Simulation summary

CaFeON (No. 5) | DFT (r2SCAN) | maximum atomic magnetic moment μ_max 3.35 μB | magnetic polarization J 0.00 T | energy of the lowest non-ferromagnetic order relative to the ferromagnetic state -430.8 meV per magnetic atom
KCrSe₂ (No. 227) | DFT (PBE) | maximum atomic magnetic moment μ_max 3.01 μB | magnetic polarization J 0.37 T | energy of the lowest non-ferromagnetic order relative to the ferromagnetic state 38 meV per magnetic atom; vs measured: KCrSe2 (R-3m): saturation moment per atom 0.6825 μB (in a saturating field, 2 K, vibrating-sample magnetometry)
tetragonal perovskite PbVO₃ | r²SCAN+U+rVV10 | maximum atomic magnetic moment μ_max 0.71 μB | magnetic polarization J 0.00 T | energy of the lowest non-ferromagnetic order relative to the ferromagnetic state -19 meV per magnetic atom
Y₅Sn₃ (No. 193) | DFT (r2SCAN) (remark: the magnetic order is undecided) | maximum atomic magnetic moment μ_max 0.04 μB | magnetic polarization J 0.02 T | magnitude of the spin polarisation of the Fermi-level density of states 1 % | energy of the lowest non-ferromagnetic order relative to the ferromagnetic state 0.0 meV per magnetic atom
KMn₃AsTe₂ (No. 71) | DFT (r2SCAN) | maximum atomic magnetic moment μ_max 4.06 μB | magnetic polarization J 0.00 T | energy of the lowest non-ferromagnetic order relative to the ferromagnetic state -376 meV per magnetic atom
NaMoSi2O6 (C2/c) | hybrid DFT (HSE06) | maximum atomic magnetic moment μ_max 1.60 μB | magnetic polarization J 0.00 T
Co₆NiPd (No. 194) | DFT (r2SCAN) | maximum atomic magnetic moment μ_max 2.03 μB | magnetic polarization J 1.56 T | magnitude of the spin polarisation of the Fermi-level density of states 55 % | energy of the lowest non-ferromagnetic order relative to the ferromagnetic state 143 meV per magnetic atom
Li₂FeF₄ (No. 139) | r²SCAN+U | maximum atomic magnetic moment μ_max 3.45 μB | magnetic polarization J 0.00 T | energy of the lowest non-ferromagnetic order relative to the ferromagnetic state -33 meV per magnetic atom